First-principles data

As measured, CsCu5S3 (Pmma) has a band gap of 1.41 eV (UV-vis diffuse reflectance). Calculations on CsCu5S3 (Pmma) with HSE06 hybrid DFT yield a calculated minimum direct band gap of 1.26 eV and a calculated band-gap energy (incl. SOC) of 1.24 eV.
Calculations on Bi2Sn3Te6 (R-3m) with r2SCAN meta-GGA yield a calculated band gap Eg of 0.55 eV.
With r2SCAN+rVV10, we obtain for the Zn2CaAs2(10-11) surface (P-3m1) a surface energy γ of 0.62 J/m^2.
Calculations on Zn7La8GeC8 (Cm) with r2SCAN meta-GGA yield a mean atomic volume of 20.2 Å³/atom.
With r2SCAN meta-GGA, we obtain for a neutral Ti monovacancy in Ir7Ti (Fm-3m) (Ti-rich growth conditions) an energy of formation of 4.22 eV.
With r2SCAN meta-GGA, we obtain for the Mn5MgO8(001) surface (I-4m2) (remark: may be polar) a surface energy γ of 1.08 J/m^2.
Calculations on SnHf3O8 (P-1) with r2SCAN meta-GGA yield a calculated band gap Eg of 3.89 eV.
When Ta (Im-3m) is measured, the mean surface energy is 2.5 J/m² (solid at melting point). Calculations on the α-tantalum(211) surface with r2SCAN meta-GGA yield a surface energy γ of 2.94 J/m^2.
Calculations on Ni7Fe (Fm-3m) with r2SCAN meta-GGA yield a largest atom-resolved magnetic moment of 3.13 μB, a Js of 1.09 T, an absolute DOS spin polarization at EF of 67 % and a magnetic energy difference ΔE = E_other − EFM (lowest-energy other order) of 61 meV per magnetic atom.
With HSE06 hybrid DFT, we obtain for Bi2TeS2 (R3m) a calculated minimum direct band gap of 1.21 eV and a calculated band-gap energy (incl. SOC) of 0.37 eV.
With HSE06 hybrid DFT, we obtain for TiCaLi2O4 (I-42m) a calculated minimum direct band gap of 6.25 eV.
With r2SCAN meta-GGA, we obtain for Fe2MnGe3 (Cmmm) a modulus of rigidity (G) of 73 GPa and an elastic modulus of 178 GPa.
With HSE06 hybrid DFT, we obtain for Cs6SBr4 (R-3c) a calculated band gap Eg of 2.97 eV.
Calculations on the W2AuTmO8(010) surface (P2/c) with r2SCAN meta-GGA (remark: 4f levels left out) yield an electron affinity (semilocal DFT) of 5.05 eV and a semilocal IP of 7.17 eV.
Calculations on ZrTe4 (I41/a) with HSE06 hybrid DFT yield a calculated minimum direct band gap of 1.32 eV and a calculated band-gap energy (incl. SOC) of 1.08 eV.
With HSE06 hybrid DFT, we obtain for V2Bi4O11 (P21/c) a calculated minimum direct band gap of 3.57 eV.
Calculations on quaternary Heusler SnRhCoMn with r2SCAN meta-GGA yield a √⟨v_F²⟩ of 7.13 10⁵ m/s, an a-axis plasma frequency of 5.26 eV, a plasma frequency for light polarized along b of 5.26 eV and a plasma frequency along the c axis of 5.26 eV.
Calculations on the ordered Sn0.75Si0.25(103) surface (P-4m2) with r2SCAN+rVV10 yield a surface energy γ of 0.83 J/m^2.
With r2SCAN meta-GGA, we obtain for Ca2SnN2 (P42/mbc) a bulk modulus of 80 GPa.
With r2SCAN+rVV10, we obtain for the BaLiP(10-11) surface (P63/mmc) a surface energy γ of 0.70 J/m^2.
When CdIn2Se4 (tetragonal pseudocubic, P-42m) is measured, the density is 5.54 g/cm³. Calculations on CdIn2Se4 (I-42m) with r2SCAN+rVV10 yield a D_calc of 5.49 g/cm3, a decomposition energy ΔEd (compound minus competing phases) of -24 meV atom⁻¹ and a cohesive energy (E_coh) of 3.19 eV/atom.
With HSE06 hybrid DFT, we obtain for Ca4Te3S (P-43m) a calculated minimum direct band gap of 3.32 eV and a calculated band-gap energy (incl. SOC) of 3.07 eV.
With r2SCAN+rVV10, we obtain for ZnCu2SiTeS3 (P1) a total magnetic moment per atom of 0.00 Bohr magnetons per atom.
With r2SCAN+rVV10, we obtain for Li2CdSiTe4 (I-42m) a mean atomic volume of 30.0 Å³/atom.